First-principles data

| Formula | Space group | Case | Method | Remark | Highest Γ-point phonon frequency [cm-1] | measured |
|---|---|---|---|---|---|---|
| WMoS2Te2 | P-6m2 | (0001) in-plane biaxial strain of +1.6%, no out-of-plane cell relaxation | r2SCAN+rVV10 | without LO-TO splitting | 425 | - |
| CaTlBi | F-43m | - | DFT (PBEsol) | without LO-TO splitting | 126 | - |
| CuNi3 | Pm-3m | at 8 GPa | DFT (PBEsol) | without LO-TO splitting | 318 | - |
| Sn3STe2 | P-3m1 | +2% uniaxial strain along [0001] | DFT (PBE) | without LO-TO splitting | 170 | - |
| ThPt2Ge2 | I4/mmm | - | DFT (PBEsol) | without LO-TO splitting | 265 | - |
| Ti3P2Se3 | P-62m | - | PET-OMAD-S (machine-learned potential) | without LO-TO splitting | 338 | - |
| alpha-TiPd | - | uniaxial strain ∥ [010]: +4.5% | PET-MAD-S 1.6 (machine-learned potential) | without LO-TO splitting | 235 | - |
| Cd7ZnS4Te4 | R3m | - | PET-OMat-S (machine-learned potential) | without LO-TO splitting | 296 | - |
| Cd4Zn4S3Te5 | P3m1 | - | Stillinger-Weber (force field) | without LO-TO splitting | 438 | - |
| GaInAsBi | R3m | - | DFT (PBE) | without LO-TO splitting | 217 | - |
| SnZrO3 | Pm-3m | P = 5 GPa | DFT (PBE) | without LO-TO splitting | 578 | - |
| 2H-silicon carbide | P63mc | under biaxial strain of +2.4% in the (10-10) plane | DFT (PBEsol) | without LO-TO splitting | 781 | unstrained SiC (3-layer polytype, F-43m): highest zone-centre phonon = 795 cm⁻¹ (Raman) |
| KF | Fm-3m | +2% uniaxial strain along [001] | r2SCAN+D3(BJ)-ATM | without LO-TO splitting | 206 | unstrained KF (Fm-3m): highest zone-centre phonon = 185.8 cm⁻¹ |
| tetragonal VIr | - | under biaxial strain of +1.5% in the (001) plane | DFT (PBEsol) | without LO-TO splitting | 237 | - |
| ScAlN2 | R-3m | under biaxial strain of +2% in the (11-20) plane | PET-OMat-S (machine-learned potential) | without LO-TO splitting | 645 | - |
| Sn2Ge5Si5 | P3m1 | - | PET-OMat-S (machine-learned potential) | without LO-TO splitting | 430 | - |
| Ba3VO5 | I4/mcm | - | DFT-LDA | without LO-TO splitting | 728 | - |
| PdAuBi4Sb4 | C222 | - | MACE-MPA-0 (machine-learned potential) | without LO-TO splitting | 113 | - |
| SrPbPBr | Pmm2 | - | DFT (PBEsol) | without LO-TO splitting | 277 | - |
| CaZrMoO6 | P312 | - | DFT (PBEsol) | without LO-TO splitting | 742 | - |
| ZrSiC2 | R3m | - | DFT (PBEsol) | without LO-TO splitting | 764 | - |
| zinc-blende SiGe | F-43m | - | GFN1-xTB (tight binding) | without LO-TO splitting | 333 | Si0.5Ge0.5 (diamond-type random alloy, Fd-3m): highest zone-centre phonon = 490 cm⁻¹ (film, 300 K, Raman scattering) |
| platinum diselenide (PtSe2) | - | 2D slab | DFT (PBEsol) | without LO-TO splitting | 230 | - |
| alpha-germanium telluride | R3m | - | r2SCAN meta-GGA | without LO-TO splitting | 158 | highest zone-centre phonon = 127 cm⁻¹ (rhombohedral ferroelectric, Raman scattering) |
| ZrTe2 | - | sheet, +1.5% biaxial strain in its plane | revPBE | without LO-TO splitting | 201 | - |
| half-Heusler yttrium platinum bismuthide | - | - | PW91 | without LO-TO splitting | 154 | - |
| Ge5Si3 | P3m1 | under biaxial strain of +0.5% in the (0001) plane | PET-MAD-S 1.6 (machine-learned potential) | without LO-TO splitting | 401 | - |
| zinc oxide (ZnO) | P42/mnm | uniaxial strain ∥ [100]: -1.5% | DFT (PBEsol) | without LO-TO splitting | 573 | ZnO (P63mc): highest zone-centre phonon = 552 cm⁻¹ (the silent B1 mode, at 10 K, by inelastic neutron scattering, on a single crystal) |
| TaV2MoCN3 | P3m1 | - | SevenNet-l3i5 (machine-learned potential) | without LO-TO splitting | 723 | - |
| GeSc4Te7 | P-3m1 | - | rVV10 | without LO-TO splitting | 236 | - |
| KMgAs | P4/nmm | - | DFT (PBE) | without LO-TO splitting | 289 | - |
| Sn2C5Si | P3m1 | - | PET-MAD-S 1.6 (machine-learned potential) | without LO-TO splitting | 1088 | - |